First-principles data

K2Pb2Si2O7 (P-3) was studied in HSE06+D3(BJ), where its calculated smallest direct gap equals 4.422 eV.
Within GGA-PBEsol, the (010) facet of MgCdZn2O4 (Cm) (5.0 Å thick) is found to have a calculated smallest direct gap of 1.553 eV.
Within HSEsol, the (11-20) facet of Mg2CdZn2S5 (R3m) (3.9 Å thick) is found to have a calculated smallest direct gap of 3.615 eV.
SnSiO4 (Cmmm) was studied in HSE06@PBE, where its calculated smallest direct gap equals 4.035 eV.
Within HSE06@PBE, ZrSn3S8 (P2/m) is found to have a calculated smallest direct gap of 1.954 eV.
Within HSE06@PBE, the (11-20) facet of GeSi2 (P-3m1) (H-capped slab of thickness 7.8 Å) is found to have a calculated smallest direct gap of 1.826 eV.
Experimentally, bulk Ga2O3 (corundum, R-3c) has a smallest direct gap of 5.32 eV. Within HSE06@PBE, the (0001) surface of alpha-Ga2O3 (R-3c) (4.5 Å film) is found to have a calculated smallest direct gap of 4.145 eV.
The (110) surface of RbAuO (I4/mmm) (14.0 Å film) was studied in GGA-PBEsol, where its calculated smallest direct gap equals 1.489 eV.
Within PBE+D3(BJ), CdHgZnTe3 (P3m1) is found to have a calculated smallest direct gap of 0.164 eV.
As measured, HInO2 (Pmn21) has an optical gap of 3.7 eV (at an unstated temperature, by diffuse reflectance, on a powder). Within PBE+D4, the (100) surface of HInO2 (Pmn21) (13.3 Å film) is found to have a calculated smallest direct gap of 1.552 eV.
The (010) facet of Rb4PdPtC4 (C2/m) (10.7 Å thick) was studied in GGA-PBE, where its calculated smallest direct gap equals 0.520 eV.
Within LDA, the (110) facet of Ge (Ia-3) (H-capped slab of thickness 4.9 Å) is found to have a calculated smallest direct gap of 1.504 eV.
Within LDA, the (100) facet of ordered Ga0.5Al0.5N (Pmn21) (6.3 Å thick) is found to have a calculated smallest direct gap of 2.176 eV.
A 2D sheet of ordered Sn0.5Ge0.5Se (Pmc21) (layer count 3) was studied in GGA-PBE, where its calculated smallest direct gap equals 0.654 eV.
Within HSEsol, the (11-20) facet of Pb5S3SeTe (R3m) (4.3 Å thick) is found to have a calculated smallest direct gap of 2.123 eV.
Within HSE06@PBE, the (010) facet of SrSnS2 (P21/c) (11.7 Å thick) is found to have a calculated smallest direct gap of 2.308 eV.
In experiments on MgSiO3 (enstatite, Pbca), the band gap is 8.8 eV (300 K, normal-incidence specular reflectance). Within PBE+D3(BJ), MgSiO3 (C2/m) is found to have a calculated smallest direct gap of 4.656 eV.
Experiment gives bulk YNbO4 (monoclinic fergusonite, C2/c) a band gap of 4.56 eV (powder, 300 K, diffuse reflectance). The (001) facet of YNbO4 (P2/c) (10.5 Å thick) was studied in GGA-PBEsol, where its calculated smallest direct gap equals 3.643 eV.
Measurements on bulk PbSe (rocksalt, Fm-3m) find a smallest direct gap of 0.29 eV (300 K). The (110) facet of rock-salt PbSe (13.2 Å thick) was studied in HSE, where its calculated smallest direct gap equals 1.515 eV.
The (010) facet of ordered GaAs0.8Sb0.2 (Cm) (8.2 Å thick) was studied in HSE06@PBE, where its calculated smallest direct gap equals 1.753 eV.
Within optB86b-vdW, a 2D sheet of InGaSSe (R3m) (layer number N = 1) is found to have a calculated smallest direct gap of 1.957 eV.
Within HSE, 3R-MoSSe (R3m) is found to have a calculated smallest direct gap of 2.143 eV.
Within PBE0@PBE, the (11-20) facet of In2AlP2As (P3m1) (6.2 Å thick) is found to have a calculated smallest direct gap of 2.160 eV.
Within LDA, a 2D sheet of Sb2SSeTe (R3m) (layer count 2) is found to have a calculated smallest direct gap of 0.429 eV.
Hf3TiS8 (P-3m1) was studied in GLLB-SC, where its calculated smallest direct gap equals 1.193 eV.
Within r2SCAN0, a (110)-oriented slab of YSc2N3 (t_film ≈ 9 Å, surface ∥ parent {100}_cubic) is found to have a calculated smallest direct gap of 1.960 eV.
Experiment gives bulk Bi2Se3 (tetradymite type, R-3m) a band gap of 0.28 eV. Within HSE06@PBE, the (100) facet of orthorhombic Bi2Se3 (11.7 Å thick) is found to have a calculated smallest direct gap of 1.609 eV.
Experiment gives bulk C (diamond, Fd-3m) a smallest direct gap of 7.02 eV (single crystal, 295 K, reflectance). The (110) facet of C (Fd-3m) (H-capped slab of thickness 15.1 Å) was studied in HSE06@PBE, where its calculated smallest direct gap equals 2.705 eV.
In experiments on CuCl (F-43m), the band gap is 3.4 eV (direct). nantokite (CuCl) was studied in PBE+D3(BJ), where its calculated smallest direct gap equals 0.535 eV.
Experimentally, In0.5Ga0.5N (alloy, wurtzite, P63mc) has a band gap of 1.75 eV (film, 295 K, optical absorption). Within GGA-PBE, the (010) facet of ordered In0.5Ga0.5N (Cm) (5.1 Å thick) is found to have a calculated smallest direct gap of 0.565 eV.
In the lab, bulk SiO2 (P42/mnm) shows an optical gap of 8.75 eV (single crystal, 290 K, optical absorption threshold). Within HSE06@PBE, the (110) surface of orthorhombic tridymite (SiO2) (C2221) (4.4 Å film) is found to have a calculated smallest direct gap of 7.345 eV.
The (010) surface of InAlGa2S6 (Cm) (5.5 Å film) was studied in HSE06@PBE, where its calculated smallest direct gap equals 2.735 eV.